DFT results

FeAl, (110) film, thickness of about 8 Å, with substitution of the outermost Al by V by DFT-PBE (remark: doubtful) => magnetization M 0.22 μB per atom
Fe, (110) film, thickness of about 14 Å, with substitution of the outermost Fe by Ru by DFT (LDA) => magnetization M 1.54 μB per atom
CoCu2 [P-3m1, trigonal] by WC => magnetization M 0.52 μB per atom
MnNbP2 [P-3m1], (10-10) surface, 11.5 Å film by optB86b-vdW => magnetization M 0.65 μB per atom
EuIn2Bi2 [P-3m1], (10-10) surface, 13.9 Å film by DFT-r2SCAN => magnetization M 1.43 μB per atom
CrSn2 [P6_422, hexagonal], (0001) facet, 7.4 Å thick layer by DFT (LDA) => magnetization M 0.98 μB per atom
Fe3Sn [P6_3/mmc, hexagonal] by DFT-PBE => magnetization M 1.65 μB per atom; vs measured: net moment 1.7 μB/atom (at 2 K, by SQUID magnetometry, on a single crystal)
L12 FeNi3 [Pm-3m] by DFT-PBEsol => magnetization M 1.17 μB per atom; vs measured: saturation moment per atom 1.2 μB (Cu3Au type, ordered, approximate)
MnPtSb [F-43m, cubic], (110) facet, 11.0 Å thick layer by DFT-r2SCAN => magnetization M 1.40 μB per atom
Co, (110) film, thickness of about 9 Å, with substitution of the outermost Co by Ir by DFT-PBEsol => magnetization M 1.24 μB per atom
MnZnBr4 [P2/m, monoclinic], sheet, 2 monolayers by LDA (VWN) => magnetization M 0.83 μB per atom
marcasite-type CrSb2, (010) facet, 6.9 Å thick layer by DFT-r2SCAN (remark: not the ground state) => magnetization M 1.15 μB per atom
Mn2AlAs [P21], (100) surface, 4.7 Å film by DFT-PBE => magnetization M 1.49 μB per atom
MnP [Pnma, orthorhombic] by DFT-PBEsol => magnetization M 0.62 μB per atom; vs measured: saturation moment per atom 0.6 μB (B31, 2S per Mn from saturation magnetization)
Co2PtCu [Pmmm, orthorhombic] by DFT-PBEsol => magnetization M 0.94 μB per atom
L12 Fe3Pd, (111) facet, 4.3 Å thick layer by DFT-PBE => magnetization M 2.32 μB per atom
Ag, (001) film, thickness of about 10 Å, with substitution of the outermost Ag by Ti by DFT-r2SCAN => magnetization M 0.88 μB per atom
Ni, (110) film, thickness ≈ 9 Å by DFT-PBEsol => magnetization M 0.68 μB per atom
WCo2 [Fd-3m] by rVV10 (remark: doubtful: the result may owe much to the strain of another method's geometry) => magnetization M 0.03 μB per atom
RuCoGeSi [P2_1, monoclinic] by DFT-r2SCAN => magnetization M 0.25 μB per atom
PdNi2 [Immm, orthorhombic], (100) facet, 4.0 Å thick layer by BLYP => magnetization M 0.63 μB per atom
CoNi2 [P-3m1] by DFT-PBEsol => magnetization M 1.00 μB per atom
Li2CuO2 [Immm, orthorhombic], (010) facet, 3.7 Å thick layer by DFT-PBE (remark: doubtful) => magnetization M 0.20 μB per atom
NbFeCoSi [F-43m, cubic] by DFT-PBEsol => magnetization M 0.49 μB per atom